{"formula": "Hf₅Al₂C₃", "sg": "R3̄m", "xc": "GGA-PBE", "a-axis length [Å]": 3.283, "length of lattice vector c [Å]": 51.13}
{"formula": "vanadium disilicide (VSi₂)", "sg": "P3₁12", "xc": "r²SCAN", "a-axis length [Å]": 4.532, "length of lattice vector c [Å]": 6.321}
{"formula": "magnesium tin nitride (MgSnN₂)", "sg": "R3m", "xc": "r²SCAN", "a-axis length [Å]": 3.406, "length of lattice vector c [Å]": 16.78}
{"formula": "In2Ga4P3Sb3", "sg": "Pmm2", "case": "Si substituting for Ga (next to 4 Sb), 1 in 8", "xc": "GGA-PBEsol", "a-axis length [Å]": 4.143, "b [Å]": 12.89, "length of lattice vector c [Å]": 5.757, "mean dopant–neighbour distance over the 4 closest atoms [Å]": 2.589, "atomic volume change ΔΩ/Ω0 [%]": -0.456}
{"formula": "Hf2SnS6", "sg": "C2/m", "xc": "r2SCAN+D3(BJ)", "a-axis length [Å]": 18.99, "b [Å]": 3.627, "length of lattice vector c [Å]": 5.910, "crystallographic density Dx [g/cm³]": 5.451, "mean distance to the closest neighbouring atom [Å]": 2.520, "cell angle beta (conventional cell) [degrees]": 90.71}
{"formula": "MgCd₂ZnO₄", "sg": "P3m1", "case": "point defect Sb_Mg, 1 of 4 replaced", "xc": "GGA-PBEsol", "a-axis length [Å]": 3.443, "length of lattice vector c [Å]": 11.19, "mean dopant–neighbour distance over the 4 closest atoms [Å]": 2.105, "atomic volume change ΔΩ/Ω0 [%]": 2.696}
{"formula": "HfZr₂N₃", "sg": "C2/m", "xc": "GGA-PBEsol", "a-axis length [Å]": 5.553, "b [Å]": 9.622, "length of lattice vector c [Å]": 5.557, "crystallographic density Dx [g/cm³]": 9.558, "mean distance to the closest neighbouring atom [Å]": 2.249, "cell angle beta (conventional cell) [degrees]": 109.4}
{"formula": "Ga4PAs2Sb", "sg": "P3m1", "case": "Se substituting for P, 1 in 4", "xc": "GGA-PBEsol", "a-axis length [Å]": 4.074, "length of lattice vector c [Å]": 13.26, "mean dopant–neighbour distance over the 4 closest atoms [Å]": 2.601, "atomic volume change ΔΩ/Ω0 [%]": 1.431}
{"formula": "montroydite (HgO)", "sg": "Pnma", "xc": "PBE+D3(BJ)", "a-axis length [Å]": 6.673, "b [Å]": 5.657, "length of lattice vector c [Å]": 3.644, "lab value": "a = 6.613, b = 5.521, c = 3.522 Å (diffraction, on the paper's own axes)"}
{"formula": "ScCdGaC₂", "sg": "P4̄m2", "xc": "GGA-PBE", "a-axis length [Å]": 3.763, "length of lattice vector c [Å]": 5.606, "crystallographic density Dx [g/cm³]": 5.252, "mean distance to the closest neighbouring atom [Å]": 2.346, "average bond length from Ga to its 8 closest atoms [Å]": 2.505}
{"formula": "cadmium dichloride (CdCl₂)", "sg": "C2/m", "xc": "rev-vdW-DF2", "a-axis length [Å]": 6.678, "b [Å]": 3.855, "length of lattice vector c [Å]": 6.214}
{"formula": "carbon (C)", "sg": "Fd3̄m", "xc": "GGA-PBE", "a-axis length [Å]": 3.571, "crystallographic density Dx [g/cm³]": 3.505, "mean distance to the closest neighbouring atom [Å]": 1.546, "average bond length from C to its 4 closest atoms [Å]": 1.546, "lab value": "a = 3.57 Å (diamond), density 3.52 g/cm³ (diamond, CVD)"}